- CsCdAs (space group C2/m, no. 12): PET-MAD-S 1.6 (machine-learned potential) (remark: doubtful: it relaxed to a cell whose proportions differ from the given one's by over 8%; without LO-TO splitting) ω_max(Γ) 217 cm-1
- KBaV2O6 (space group Fm-3m, no. 225): HSE06 hybrid DFT lowest zone-centre optic mode frequency (negative when imaginary) -291.8 cm-1
- InGa2AlP4 (space group P-4m2), -0.5% biaxial strain in the (001) plane: optB86b-vdW cell volume per atom 21.7 Å3/atom
- MnAl2 (space group P6/mmm, no. 191): TM (remark: not the ground state) cell volume per atom 13.4 Å3/atom
- Sc2SeS (space group R-3m): r2SCAN meta-GGA DOS within ~0.2 eV of EF 0.491 states/eV per atom, mean carrier speed at the Fermi energy 4.110 10⁵ m/s, isotropically averaged Drude plasma energy 3.820 eV, basal-plane Drude plasma energy ħω_p 4.332 eV, unscreened plasma frequency along c 2.499 eV, mean ρ0 × λ over crystal directions 17.64 10⁻¹⁶ Ω m²
- K2AuCuSe2 (space group C2/m, no. 12): SevenNet-0 (machine-learned potential) enthalpy of formation -0.74 eV per atom
- Ga2Al2BAs5 (space group R3m): r2SCAN meta-GGA (remark: without LO-TO splitting) ω_max(Γ) 640 cm-1
- hexagonal LiO (space group P63/mmc), +1.6% biaxial strain in the (0001) plane, other dimensions held: DFT-LDA elastic strain energy 2.853 meV atom⁻¹, ⟨σ∥⟩ (tension positive) 3.615 GPa
- HfZrPtS6 (space group P3m1): HSE06+D3(BJ) stiffness matrix element C13 16.75 GPa, stiffness matrix element C33 52.53 GPa, stiffness matrix element C44 20.97 GPa, νH 0.208
- Rh4Ni (space group I4/m, no. 87), at 5 gigapascals: SG4 DOS within ~0.2 eV of EF 1.448 states/eV per atom
- Zr2N (space group I41/amd): DFT-LDA (remark: doubtful: it includes the strain energy of another functional's geometry) enthalpy of formation -1.55 eV per atom
- ZnScSe2 (space group R-3m), on the lattice of MgScSe2: r2SCAN meta-GGA mean nearest-neighbor separation 2.734 Å, mean distance between the zinc site and the 6 closest atoms 2.744 Å
- Ti4SiCN2 (space group Pmm2, no. 25): DFT (PBEsol) lowest zone-centre optic mode frequency (negative when imaginary) 135.5 cm-1
- CsNaCdTe2 (space group I-4m2, no. 119): r2SCAN-L cell volume per atom 36.3 Å3/atom
- ordered In0.2Al0.8As0.2Sb0.8 (space group R3m, no. 160), +1.5% uniaxial deformation along [11-20]: HSE03 calculated direct band gap 0.312 eV
- HgAlSbTe (space group R3m, no. 160): LDA (VWN) calculated E_gap 0.00 eV
- Y3AgO6 (space group P2/m, no. 10): DFT (PBEsol) (remark: doubtful) mean high-frequency relative permittivity 5.539, zero-frequency electronic refractive index (directional average) 2.353
- In3AlP4 (space group R3m): DD-r2SCANH calculated E_gap 2.03 eV; vs experiment: In3AlP4 (alloy, P63mc): band gap 2.05 eV (nanostructure, 300 K, cathodoluminescence)
- Rb4HCl2Br (space group P2/m), +1% uniaxial strain along [100]: r2SCAN meta-GGA cell volume per atom 36.3 Å3/atom
- SrZn2F6 (space group C2/m, no. 12), ε_biax = -1.2% in the (001) plane: r2SCAN meta-GGA a 10.06 Å, b-axis length 3.962 Å, lattice parameter c 7.405 Å, density 4.240 g/cm³, mean nearest-neighbor separation 2.037 Å, shortest center-to-vertex distance in the Zn coordination polyhedron 1.969 Å
- Sc3N2 (space group R-3m, no. 166): r2SCAN meta-GGA DOS within ~0.2 eV of EF 0.576 states/eV per atom
- Hf3Rh (space group Fm-3m): DFT (PBEsol) (remark: doubtful: two programs disagree under PBEsol) bulk resistivity at room temperature 35.6 micro-ohm cm
- zircon-type ZrSiO4, ε_biax = +1% in the (110) plane: r2SCAN meta-GGA elastic strain energy 2.081 meV atom⁻¹, ⟨σ∥⟩ (tension positive) 3.243 GPa
- La2Ag2SiAl (space group P3m1, no. 156): DFT (PBEsol) (remark: without LO-TO splitting) ω_max(Γ) 270 cm-1